formula  space group  case  method  remark  result  measured
Ta3NbW8 intermetallic  Cm  -  DFT-r2SCAN  -  transverse speed of sound in a polycrystal 2.673 km/s; elastic Debye temperature 349.2 K  -
K2Li4SbAs  Pmm2  -  DFT-PBEsol  -  density 2.516 g/cm³; mean distance to the nearest neighbour 2.812 Å; lattice constant a 4.600 Å; lattice constant b 6.775 Å; lattice constant c 6.408 Å; mean distance from As to its 6 nearest neighbours 2.645 Å  -
Ti2GeO6  P42/mnm  -  HISS  -  calculated band gap 3.8 eV  -
Al5S8  F-43m  (001) surface, 4.9 Å film  DFT-r2SCAN  -  calculated band gap 0.0 eV  -
NbO-type tungsten mononitride  -  -  rMS-RPBEl  doubtful: it includes the strain energy of another functional's geometry  formation energy -0.2 eV per atom  WN (phase not stated): formation enthalpy -24 kJ/mol
NbCu2 intermetallic  P6/mmm  -  PET-MAD-S 1.6 (machine-learned potential)  -  lowest optical phonon at the zone centre (negative if imaginary) 93.20 cm⁻¹  -
C3N2H4I  C2/m  two-dimensional (2D) nanosheet, number of layers: 2  HSEsol  -  ionization potential 6.2 eV  -
SrMnNiAs2  I-4m2  -  vdW-DF-C09  -  density of states within about 0.4 eV of the Fermi level 0.670 states/eV per atom; spin polarisation near the Fermi level 30.98 %; largest spin moment on one atom 3.076 μB  -
Ni7Si  Fm-3m  In substituting for Si, 1 in 4  DFT-r2SCAN  -  density of states within about 0.4 eV of the Fermi level 0.946 states/eV per atom; net spin moment of the cell 15.16 μB; largest spin moment on one atom 0.852 μB  -
Zn2SnSe3S  Cm  -  DFT-r2SCAN  -  formation energy -0.7 eV per atom  -
In5AlP6 (indium aluminum phosphide)  C2  -  DFT-r2SCAN  -  calculated widest gap near the Fermi level 1.433 eV; calculated gap between filled and empty levels 1.433 eV  -
CoPd3Ni4  I4/mmm  (100) surface, 3.7 Å film  PBEsol+SOC  -  net magnetic moment 0.7 μB per atom  -
FeSi-type ruthenium monosilicide  -  substitutional selenium impurity at the ruthenium site, 1 of 16 replaced  MS1  doubtful: it includes the strain energy of another functional's geometry  substitution energy 4.3 eV  -
Ag4Al3 intermetallic  C2/m  (100) facet, 11.0 Å thick film  HSE12s  -  work function 4.4 eV  -
YSi3  I4/mmm  Ti substituting for Y (17-fold site), 1 in 8  SOGGA  -  density of states within about 0.4 eV of the Fermi level 0.407 states/eV per atom  -
Sc2SbSe  Pmmn  -  PET-MAD-S 1.6 (machine-learned potential)  -  bulk modulus 77 GPa  -
TaSn2S3Se3  P3m1  neutral selenium on the tin site (site 2 of 2), vs. pure elements, 36 atoms/cell  DFT (LDA)  doubtful: it includes the strain energy of another functional's geometry  formation energy 1.7 eV  -
LiGdO2  Pnma  -  DFT-r2SCAN  -  largest spin moment on one atom 6.749 μB  -
Ti6Ga2C  P4/mmm  W substituting for Ti (12-fold site), 1 in 24  PBEsol+DMFT  -  largest lasting moment of a d shell in the paramagnet 0.324 μB; largest instantaneous moment of a d shell 1.675 μB  -
LaHfAu2Ga2 intermetallic  P-6m2  -  DFT-PBEsol  -  volume 20 Å³ per atom  -
BeZnSi2P4  Ama2  -  r²SCAN+rVV10  doubtful: it includes the strain energy of another functional's geometry  formation energy -0.3 eV per atom  -
WRh5 intermetallic  P-62m  -  DFT-r2SCAN  -  lattice constant a 4.718 Å; lattice constant c 4.342 Å; density 13.85 g/cm³; mean distance to the nearest neighbour 2.680 Å; shortest distance between two atoms 2.678 Å  -
TaV2Co5 intermetallic  Cmmm  -  PET-OMat-S (machine-learned potential)  -  energy of mixing from V3Co5 and Ta3Co5 in the Cmmm structure 36.58 meV/atom  -
h-tungstia  P6/mmm  -  DFT-HSE06  -  calculated widest gap near the Fermi level 1.717 eV; calculated gap between filled and empty levels 1.717 eV  WO3 (hexagonal, P6/mmm): band gap 2.74 eV (nanostructure, UV-vis diffuse reflectance)